Computed values

- orthorhombic NiCu<sub>2</sub>Al<sub>5</sub> [Pmm2, #25]: PET-OMat-S (machine-learned potential) lowest optical-branch frequency at the BZ center (negative for an imaginary mode) 69.19 1/cm
- orthorhombic MgVO<sub>3</sub> [Cmcm, #63]: vdW-DF magnetic moment per atom 0.20 μ_B/atom
- trigonal strontium magnesium niobate (Sr<sub>3</sub>MgNb<sub>2</sub>O<sub>9</sub>) [P-3m1, #164], uniaxial strain ∥ [11-20]: -0.5%: WC effective mass of electrons 0.66 mₑ
- EuIn2As2 [P63/mmc], -1% uniaxial strain along [1-100]: DFT-PBEsol V/N 26.8 Å^3/atom [measured: unstrained EuIn2As2 (P63/mmc): volume = 27.42 Å³/atom (90 K, diffraction)]
- ZrTeO4 [Cmmm]: MACE-MPA-0+D3(BJ) (machine-learned potential) bulk modulus K 173 GPa
- trigonal SnSi<sub>5</sub>C<sub>6</sub> [P3m1, #156], under biaxial strain of -1.5% in the (10-10) plane: PET-MAD-S 1.6 (machine-learned potential) V/N 11.0 Å^3/atom
- Nb2WMo2 [R-3m], -2% biaxial strain in the (0001) plane: DFT (r2SCAN) V/N 16.3 Å^3/atom
- Cs4ClBr3 [Cmmm], -1.5% biaxial strain in the (001) plane: PET-MAD-S 1.6 (machine-learned potential) total energy per atom referenced to zero strain 2.029 meV/atom, ⟨σ<sub>∥</sub>⟩ (tension positive) -0.563 GPa
- tetragonal CrMn<sub>2</sub>GaN [P4<sub>2</sub>/mmc, #131]: SevenNet-l3i5 (machine-learned potential) bulk modulus K 231 GPa
- orthorhombic TiWO<sub>5</sub> [Pmn2<sub>1</sub>, #31], shear strain of +2.25% between the [010] and [001] directions: DFT (r2SCAN) nearest-neighbor distance averaged over all atoms 1.810 angstrom, shortest center-to-vertex distance in the W coordination polyhedron 1.763 angstrom, largest W–ligand distance in the first coordination shell 2.111 angstrom
- monoclinic SnWO<sub>5</sub> [Cc, #9], uniaxial strain ∥ [010]: -3%: DFT-PBEsol (remark: doubtful) hole eff. mass (directional harmonic avg.) 5.159 mₑ
- auricupride (AuCu<sub>3</sub>), uniaxial strain ∥ [001]: +2%: DFT (r2SCAN) density of states within about 0.2 eV of the Fermi energy 0.290 states/eV per atom, average band velocity magnitude at E<sub>F</sub> 8.864 10⁵ m/s, total energy per atom referenced to zero strain 0.887 meV/atom, applied uniaxial stress (σ > 0 for tension) 1.834 GPa
- NiFe2 [Fm-3m]: PET-OMat-S (machine-learned potential) (remark: without LO-TO splitting) highest-frequency Γ mode without LO–TO splitting 259 1/cm
- monoclinic GeSi<sub>9</sub> [Cm, #8]: PET-OMat-S (machine-learned potential) ΔE<sub>f</sub> 0.01 eV/atom
- Zr3CN [R-3]: DFT (LDA) density of states within about 0.2 eV of the Fermi energy 0.723 states/eV per atom
- hexagonal BaCu [P6<sub>3</sub>/mmc, #194]: MACE-MPA-0 (machine-learned potential) V/N 37.0 Å^3/atom
- rhombohedral yttrium orthoaluminate (YAlO<sub>3</sub>) [R32, #155]: DFT (r2SCAN) (remark: doubtful) hole eff. mass (directional harmonic avg.) 1.700 mₑ
- cubic zirconium dioxide, at p = 12 GPa: DFT-PBE V/N 10.6 Å^3/atom [measured: ZrO2 (Fm-3m) at ambient pressure: volume = 11.34 Å³/atom (diffraction)]
- hexagonal MoRu [P-6m2, #187]: DFT (LDA) density of states within about 0.2 eV of the Fermi energy 0.894 states/eV per atom, average band velocity magnitude at E<sub>F</sub> 5.133 10⁵ m/s
- hexagonal tungsten triselenide (WSe<sub>3</sub>) [P6/mmm, #191]: DFT-PBE density of states within about 0.4 eV of the Fermi energy 0.751 states/eV per atom
- MgO [Fm-3m]: DFT (LDA) hole eff. mass (directional harmonic avg.) 0.866 mₑ
- tetragonal molybdenum monoarsenide (MoAs) [I4<sub>1</sub>md, #109], in the NbAs lattice: revPBE computed band-gap energy 0.00 eV
- In5PAs4 [I-4]: GFN1-xTB (tight binding) lowest optical-branch frequency at the BZ center (negative for an imaginary mode) 39.95 1/cm
- SiGe5N8 [Pm], +2% biaxial strain in the (001) plane: HSE06@PBE computed band-gap energy 3.23 eV
- rutile SnO2 [P42/mnm], -0.75% biaxial strain in the (110) plane: DFT (r2SCAN) lowest optical-branch frequency at the BZ center (negative for an imaginary mode) 107.9 1/cm
- CdMn2Te3 [P-3m1]: DFT-PBE magnetic moment per atom 0.00 μ_B/atom
- hexagonal HgZnSe<sub>2</sub> [P6<sub>3</sub>mc, #186]: PET-MAD-S 1.6 (machine-learned potential) ΔE<sub>f</sub> -0.53 eV/atom
- MgGeSi2As4 [I-4]: PET-OMat-S (machine-learned potential) (remark: without LO-TO splitting) highest-frequency Γ mode without LO–TO splitting 367 1/cm
- VAg3 [Pm-3m], +1% uniaxial strain along [111]: MACE-MPA-0 (machine-learned potential) total energy per atom referenced to zero strain 0.519 meV/atom, applied uniaxial stress (σ > 0 for tension) 0.934 GPa
- 2H-tungsten diselenide, uniaxial strain ∥ [1-100]: +0.8%: PBE+D3(BJ) computed minimum vertical band gap 1.526 eV [measured: unstrained WSe2 (P63/mmc): smallest direct gap = 1.62 eV (300 K, piezoreflectance)]
- rhombohedral Cd<sub>2</sub>SnSiO<sub>6</sub> [R3, #146], under biaxial strain of -3.6% in the (10-10) plane: AM05 (remark: doubtful) hole eff. mass (directional harmonic avg.) 1.886 mₑ
- tetragonal LaRhGe<sub>3</sub> [I4mm, #107], under biaxial strain of +1% in the (001) plane: PET-OMAD-S (machine-learned potential) V/N 19.5 Å^3/atom